Simulation summary

* Cu3N (Pm-3m), on the r2SCAN structure: PBEsol with ACBN0's U's computed band gap Eg 1.41 eV; vs expt.: band gap 1.75 eV
* monoclinic ZnWO4: hybrid DFT (HSE06) computed band gap Eg 4.51 eV
* rock-salt GeTe: DFT-PBE computed band gap Eg 0.38 eV; vs expt.: GeTe (distorted rock salt, R3m): band gap 0.6 eV
* CsTa3O6(SeO3)2 (P-3m1): BLYP computed band gap Eg 2.57 eV
* K2CuGa3Se6 (C2/c): rVV10 computed band gap Eg 0.88 eV
* Tl2Cu2SnS4 (Ibam): B3LYP computed band gap Eg 2.00 eV; vs expt.: band gap 1.4 eV (powder)
* Ba2V2Te2O11 (P21/m), on the r2SCAN structure: HISS computed band gap Eg 5.14 eV
* TiOCl (Pmmn): HSE06+D3 computed band gap Eg 2.28 eV; vs expt.: band gap 2.0 eV (orthorhombic FeOCl type, optical spectroscopy)
* carlinite (Tl2S), on the r2SCAN+rVV10 structure: DD-RSH-CAM with spin-orbit coupling computed band gap Eg 1.17 eV; vs expt.: band gap 1.12 eV (anti-CdI2-type superstructure, optical absorption)
* BaB6 (Pm-3m), on the HSE06 structure: QSGW computed band gap Eg 0.84 eV
* Ga2SnGeS6 (Fdd2): DFT (r2SCAN) computed band gap Eg 1.43 eV
* CaV2O6 (C2/m), on the r2SCAN structure: CAM-B3LYP computed band gap Eg 7.74 eV